DFT results

[r2SCAN meta-GGA] orthorhombic Y2O (Fddd): unit-cell parameter a = 6.718 Å, length of lattice vector b = 6.719 Å, lattice parameter c = 10.72 Å, density = 5.319 g/cm3, mean nearest-neighbor separation = 2.383 Å, mean separation ⟨d⟩ between oxygen and its 6 closest neighbors = 2.418 Å
[r2SCAN meta-GGA] tetragonal Mg5Ga4Al4 (I4/m): unit-cell parameter a = 10.87 Å, lattice parameter c = 4.112 Å, density = 3.474 g/cm3, mean nearest-neighbor separation = 2.700 Å, smallest interatomic separation = 2.611 Å
[r2SCAN meta-GGA] tetragonal MgHgSi2As4 (I-4), Ga(Si) center (site 2 of 2), 1/16 substitution: unit-cell parameter a = 5.901 Å, lattice parameter c = 10.92 Å, mean dopant-site bond length (CN = 4) = 2.436 Å, change in average atomic volume = 0.394 %
[r2SCAN meta-GGA] trigonal Zr3IrRhAuZn3 (P3), Li(Zn) center, 1/9 substitution: unit-cell parameter a = 7.276 Å, lattice parameter c = 3.382 Å, mean dopant-site bond length (CN = 4) = 2.636 Å, change in average atomic volume = 0.008 %
[GGA-PBEsol] rhombohedral Co4Pd2Ni (R3m): unit-cell parameter a = 2.570 Å, lattice parameter c = 43.37 Å, density = 10.19 g/cm3, mean nearest-neighbor separation = 2.475 Å, smallest interatomic separation = 2.429 Å
[r2SCAN+D3(BJ)] orthorhombic AlPS2Se2 (P222), Si(P) center (next to 4 Se), 1/4 substitution: unit-cell parameter a = 5.628 Å, length of lattice vector b = 5.936 Å, lattice parameter c = 9.703 Å, mean dopant-site bond length (CN = 4) = 2.273 Å, change in average atomic volume = -0.276 %
[r2SCAN meta-GGA] tetragonal Mg3BN3 (P4/mmm), Be(Mg) center (4-fold site), 1/12 substitution: unit-cell parameter a = 3.058 Å, lattice parameter c = 7.869 Å, mean dopant-site bond length (CN = 4) = 1.990 Å, change in average atomic volume = -1.157 %
[r2SCAN meta-GGA] LiNbO3-type ZnGeO3 (R3c), Se substituting for Ge, 1 in 8: unit-cell parameter a = 5.037 Å, lattice parameter c = 13.30 Å, mean dopant-site bond length (CN = 6) = 2.046 Å, change in average atomic volume = 2.742 %
[HSE06 hybrid DFT] Na3Ba3AsSb2 (P-62m): unit-cell parameter a = 8.409 Å, lattice parameter c = 4.977 Å, density = 4.355 g/cm3, mean nearest-neighbor separation = 3.269 Å, mean separation ⟨d⟩ between barium and its 11 closest neighbors = 3.723 Å
[r2SCAN meta-GGA] A15 Mo3Ge: unit-cell parameter a = 4.940 Å [measured: a = 4.933 Å (polycrystal)]
[r2SCAN meta-GGA] monoclinic H4FeO2Br2 (C2/m): unit-cell parameter a = 7.653 Å, length of lattice vector b = 8.922 Å, lattice parameter c = 3.795 Å
[r2SCAN meta-GGA] rock-salt ScP (Fm-3m): unit-cell parameter a = 5.325 Å, density = 3.339 g/cm3, mean nearest-neighbor separation = 2.663 Å, mean separation ⟨d⟩ between phosphorus and its 6 closest neighbors = 2.663 Å [measured: a = 5.309 Å (NaCl type, 298 K), density = 3.28 g/cm³ (X-ray)]